{"formula": "Co₄Si₅ (cobalt silicide)", "sg": "I4/mmm, #139", "xc": "SOGGA", "density of states within about 0.2 eV of the Fermi level [states/eV per atom]": 0.436}
{"formula": "CdCuO₂ (cadmium copper oxide)", "sg": "I4̄2d, #122", "xc": "DFT-r2SCAN", "net magnetic moment [μB/atom]": 0.3}
{"formula": "AgCu8", "sg": "R-3", "xc": "EAM (force field)", "remark": "without LO-TO splitting", "highest zone-center phonon frequency [cm-1]": 233}
{"formula": "Hf-Zr-Zn-Al compound HfZr₃Zn₂Al₆", "sg": "R3m, #160", "xc": "DFT-PBEsol", "theoretical band gap [eV]": 0.0}
{"formula": "Zn₃SeTe₂", "sg": "I4̄m2, #119", "xc": "PET-MAD-S 1.6 (machine-learned potential)", "bulk modulus [GPa]": 50}
{"formula": "CH3Cl", "sg": "Cmc21", "case": "at 1.5 GPa", "xc": "rVV10", "volume [Å³/atom]": 10}
{"formula": "Hf₄ZrTiN₄O₆", "sg": "Cm, #8", "case": "under 4 GPa pressure", "xc": "TASK", "theoretical smallest direct gap [eV]": 3.157}
{"formula": "beta-GaS", "sg": "P63/mmc", "case": "at 1 GPa", "xc": "r2SCAN+D3(BJ)", "volume [Å³/atom]": 21, "experiment": "GaS (P63/mmc) at ambient pressure: volume 21.57 Å³/atom (diffraction)"}
{"formula": "Sr-Mg-Pd-Zn compound SrMgPd₂Zn", "sg": "I4̄m2, #119", "xc": "DFT-PBEsol", "remark": "without LO-TO splitting", "highest zone-center phonon frequency [cm-1]": 265}
{"formula": "Pb₂ZrTiO₆ (lead zirconium titanium oxide)", "sg": "Pmm2, #25", "case": "(001) biaxial strain, ε = +1.5%", "xc": "DFT-PBEsol", "lowest optical phonon at the zone centre (negative if imaginary) [cm⁻¹]": -88.79, "mean electronic relative permittivity": 6.586, "long-wavelength refractive index (mean over directions)": 2.566, "experiment": "PbZr0.5Ti0.5O3 (alloy, P4mm): refractive index 2.54 (film, ellipsometry at 633 nm); PbZr0.5Ti0.5O3 (perovskite, P4mm): electronic permittivity 5.64 (film, spectroscopic ellipsometry)"}
{"formula": "BaSrTl2I6", "sg": "R3", "case": "+1.5% uniaxial strain along [0001]", "xc": "DFT-PBEsol", "remark": "doubtful", "mean electron effective mass [m_e]": 0.95}
{"formula": "D019 MoCo₃", "case": "uniaxial ε_[11̄00] = -3%, ε⊥ = 0", "xc": "EAM (force field)", "energy relative to the unstrained cell [meV/atom]": -21.19, "uniaxial stress, positive in tension [GPa]": -4.269}
{"formula": "Pb₂MgSeTe₂", "sg": "I4/mmm, #139", "xc": "DFT-HSE06", "theoretical smallest direct gap [eV]": 1.540, "hole mass (harmonic mean over directions) [m_e]": 0.154}
{"formula": "Bi4Se3", "sg": "R-3m", "xc": "PET-OMat-S+D3(BJ) (machine-learned potential)", "volume [Å³/atom]": 30}
{"formula": "FePTe", "sg": "P21/c", "xc": "DFT-r2SCAN", "shear modulus (Hill average) [GPa]": 112.8, "Young's modulus (Hill average) [GPa]": 262.5, "Poisson's ratio (Hill average)": 0.164, "longitudinal speed of sound in a polycrystal [km/s]": 6.260, "transverse speed of sound in a polycrystal [km/s]": 3.970}
{"formula": "MnN₂Se₂", "sg": "P3̄m1, #164", "case": "(0001)-plane biaxial strain: +3%, cell clamped out of plane", "xc": "DFT-PBEsol", "net magnetic moment [μB/atom]": 0.6}
{"formula": "MgZn₂HgTe₄ (magnesium zinc mercury telluride)", "sg": "I4̄, #82", "xc": "TM", "remark": "doubtful: it includes the strain energy of another functional's geometry", "formation energy [eV/atom]": -0.4}
{"formula": "CdAuF₅ (cadmium gold fluoride)", "sg": "P1̄, #2", "case": "(001) biaxial strain, ε = -2.25%", "xc": "evGW0@r2SCAN", "theoretical smallest direct gap [eV]": 6.912}
{"formula": "Rb₂TeO₂F₄", "sg": "I4/m, #87", "case": "-0.75% axial strain in the [100] direction", "xc": "SevenNet-0 (machine-learned potential)", "energy relative to the unstrained cell [meV/atom]": 0.046, "uniaxial stress, positive in tension [GPa]": -0.096}
{"formula": "U-Sn compound USn₂", "sg": "Cmmm, #65", "xc": "PET-OMat-S (machine-learned potential)", "volume [Å³/atom]": 25}
{"formula": "Nb3Pd4Si4", "sg": "Immm", "xc": "PET-OMat-S (machine-learned potential)", "shear modulus (Hill average) [GPa]": 63.97, "Young's modulus (Hill average) [GPa]": 171.0, "Poisson's ratio (Hill average)": 0.337, "longitudinal speed of sound in a polycrystal [km/s]": 5.721, "transverse speed of sound in a polycrystal [km/s]": 2.838, "elastic Debye temperature [K]": 380.1}
{"formula": "MgCdY6Si4", "sg": "P4/mmm", "xc": "MACE-MPA-0 (machine-learned potential)", "formation energy [eV/atom]": -0.4}
{"formula": "Ca-Ti-In compound CaTi₂In₄", "sg": "I4/mmm, #139", "xc": "DFT-r2SCAN", "bulk modulus [GPa]": 75}
{"formula": "V-Mo-Sn compound V₂MoSn", "sg": "Ama2, #40", "xc": "SevenNet-0 (machine-learned potential)", "remark": "without LO-TO splitting", "highest zone-center phonon frequency [cm-1]": 241}